DFT results

GdAlO3 perovskite (Pnma) by revPBE => spin moment of Gd 6.81 μB [experiment: ordered moment = 6.1 μB (for Gd, below 0.83 of the Néel temperature, neutron diffraction)]
B4C (Cm) by RPBE (remark: of the electrons alone, at long wavelengths) => refractive index 2.66, birefringence 0.0449 [experiment: B4C (trigonal, R-3m): refractive index = 3.231 (at 589 nm)]
trippkeite As2CuO4 by DFT-PBEsol (remark: the highest polar mode's) => TO phonon at Γ 721 cm⁻¹
Cu2MgSiS4 (Pmn21) by DFT-PBE => lattice constant a 7.599 Å, lattice constant b 6.459 Å, lattice constant c 6.214 Å [experiment: a = 7.563, b = 6.448, c = 6.179 Å (single crystal, single-crystal X-ray diffraction, on the paper's own axes)]
P2Se6Sn2 (P2_1/c) by DFT-HSE06 => volume 27.1 Å³/atom [experiment: volume = 25.25 Å³/atom (diffraction)]
Ge3NaP3 (Pmc2_1) by DFT-r2SCAN => volume 22.7 Å³/atom [experiment: volume = 22.51 Å³/atom (93 K, diffraction)]
marcasite-type FeSe2 by DFT-PBEsol => isotropic shear modulus 103 GPa, isotropic Young's modulus 249 GPa, isotropic Poisson's ratio 0.201, elastic constant C11 243 GPa, elastic constant C12 54.4 GPa, elastic constant C13 101 GPa
rock-salt YbSe (Fm-3m) by revPBE => bulk modulus 45 GPa [experiment: bulk modulus = 61 GPa (powder, high-pressure X-ray diffraction)]
zircon DyO4V by revPBE+D3 => elastic constant C33 299 GPa, elastic constant C44 45.3 GPa, elastic constant C66 15.9 GPa [experiment: C66 = 15 GPa (tetragonal I4_1/amd, 298 K, Brillouin scattering)]
Cl2NbS2 (C2/m) by revPBE+D3 => formation energy -1.09 eV/atom
half-Heusler HfPdSn by PBE0 => calculated band gap 1.19 eV
C2NiY (Amm2) by RPBE => formation energy -0.30 eV/atom
matlockite-type ClFSr (P4/nmm) by r2SCAN+rVV10 => bulk modulus 58 GPa [experiment: bulk modulus = 61 GPa]
EuSe2 (I4/mcm) by rVV10 => spin moment of Eu 6.65 μB
Bi4Ge3O12 (I-43d) by DFT-PBEsol => volume 15.2 Å³/atom [experiment: volume = 15.22 Å³/atom (diffraction)]
alpha-IrLi2O3 by DFT-HSE06 => magnetic moment 0.17 μB/atom